First-principles data

## AgGaI$_{4}$ [I$\bar{4}$], P = 3 GPa
PET-OMAD-S (machine-learned potential) results
mean atomic volume: 32 Å³ per atom

## Ta$_{2}$AlB [P6$_{3}$/mmc]
LDA results
mean atomic volume: 15 Å³ per atom

## Co7Ag [Fm-3m]
MACE-MPA-0 (machine-learned potential) results
mean atomic volume: 12 Å³ per atom

## Pd2In3 [P-3m1], +1.2% uniaxial strain along [0001]
optB88-vdW results
mean atomic volume: 21 Å³ per atom

## D022 niobium trialuminide [I4/mmm], under biaxial strain of -2.4% in the (110) plane
LDA results
mean atomic volume: 15 Å³ per atom

## CdAl4P4Se [R3m]
r2SCAN results
mean atomic volume: 22 Å³ per atom

## RbScTe$_{2}$ [R$\bar{3}$m]
r2SCAN results
mean atomic volume: 34 Å³ per atom

## Na$_{2}$HgGeSe$_{4}$ [I$\bar{4}$2m]
PET-OMAD-S (machine-learned potential) results
mean atomic volume: 24 Å³ per atom

## InAlPBi [Pmc2$_{1}$]
PBEsol results
mean atomic volume: 28 Å³ per atom

## K$_{2}$CuCl [Cmcm]
HSE06 results
mean atomic volume: 34 Å³ per atom

## aluminium sulphide (Al$_{2}$S$_{3}$) [C2/m]
rVV10 results
mean atomic volume: 23 Å³ per atom

## Ti$_{2}$CP [P6$_{3}$/mmc]
MACE-MPA-0 (machine-learned potential) results
mean atomic volume: 13 Å³ per atom

## Mg4RhPd2Au [R-3m], -2% uniaxial strain along [0001]
HSE06 results
mean atomic volume: 16 Å³ per atom

## RbBaSbCl6 [P312]
PBEsol results
mean atomic volume: 37 Å³ per atom

## BiSbTe5 [Cm], -2% uniaxial strain along [010]
rVV10 results
mean atomic volume: 37 Å³ per atom

## MoVIr$_{2}$ [P4/mmm]
optB86b-vdW results
mean atomic volume: 14 Å³ per atom

## Zr2SnS2Se4 [P3m1]
HSE06+D3(BJ) results
mean atomic volume: 23 Å³ per atom

## cotunnite-type zirconium oxide [Pnma]
LDA results
mean atomic volume: 10 Å³ per atom
expt.: ZrO2 (P21/c): volume 11.70 Å³/atom (diffraction)

## YCuS2 [P3m1]
SevenNet-0+D3(BJ) (machine-learned potential) results
mean atomic volume: 20 Å³ per atom
expt.: YCuS2 (Pnma): volume 21.06 Å³/atom (diffraction)

## InAlSb$_{2}$ [P$\bar{4}$m2], under biaxial strain of +0.8% in the (001) plane
MS0 results
mean atomic volume: 32 Å³ per atom

## ilmenite magnesium titanium trioxide, -1.5% uniaxial strain parallel to [0001]
vdW-DF-cx results
mean atomic volume: 10 Å³ per atom
expt.: unstrained MgTiO3 (R-3): volume 10.25 Å³/atom (diffraction)

## Ca$_{2}$Rh$_{3}$Ni [R$\bar{3}$m], -1% uniaxial strain parallel to [1$\bar{1}$00]
r2SCAN+rVV10 results
mean atomic volume: 17 Å³ per atom

## Na$_{2}$Rh [Fm$\bar{3}$m], P = 1 GPa
r2SCAN results
mean atomic volume: 25 Å³ per atom

## ScAuAg [I4mm]
HSEsol results
mean atomic volume: 18 Å³ per atom

## SnGeSe$_{2}$ [Cm]
rVV10 results
mean atomic volume: 31 Å³ per atom

## iron diboride (FeB$_{2}$) [Pnma], P = 10 GPa
r2SCAN results
mean atomic volume: 7 Å³ per atom
expt.: FeB2 (P6/mmm) at ambient pressure: volume 8.12 Å³/atom (diffraction)

## CdHgS$_{2}$ [Pmc2$_{1}$]
HSE06 results
mean atomic volume: 26 Å³ per atom

## Li$_{2}$MgSnTe$_{4}$ [P2/m]
HSE06 results
mean atomic volume: 26 Å³ per atom

## KNaSnPbBr$_{6}$ [R3]
PBEsol results
mean atomic volume: 35 Å³ per atom

## ZrV$_{2}$Al$_{2}$ [P4/mbm]
vdW-DF2 results
mean atomic volume: 17 Å³ per atom

## CsYS$_{2}$O$_{8}$ [P$\bar{3}$m1]
HSE06 results
mean atomic volume: 19 Å³ per atom

## rock-salt lanthanum monoselenide [Fm$\bar{3}$m]
AM05 results
mean atomic volume: 28 Å³ per atom
expt.: volume 27.82 Å³/atom (diffraction)